PET-OMAD-S (machine-learned potential) run on tetragonal KMgBi (#129) finished: atomic volume = 32.9 A^3/atom
PBE run on tetragonal In4GaPAs4 (#107) finished: atomic volume = 22.5 A^3/atom
PBE run on hexagonal NbFe6Ge6 (#191), ISPIN = 1 finished: atomic volume = 13.1 A^3/atom; vs experimental value: NbFe6Ge6 (P6/mmm): volume = 13.40 Å³/atom (diffraction)
MACE-MPA-0 (machine-learned potential) run on Ni3PdSi4 (Pm), +2.4% uniaxial strain along [010] finished: atomic volume = 12.8 A^3/atom
PBE+D3(BJ) run on MoSSe (P-6m2), P-6m2 order with 30% unlike pairs finished: atomic volume = 18.4 A^3/atom
MACE-MPA-0 (machine-learned potential) run on FeTi2CSn (P4/mmm) (remark: not the ground state) finished: atomic volume = 13.6 A^3/atom
PBEsol run on rhombohedral K2ClBr (#166) finished: atomic volume = 32.4 A^3/atom
r²SCAN+D3(BJ) run on beta-GaS, +1.5% equibiaxial strain in (0001) finished: atomic volume = 22.0 A^3/atom; vs experimental value: unstrained GaS (P63/mmc): volume = 21.57 Å³/atom (diffraction)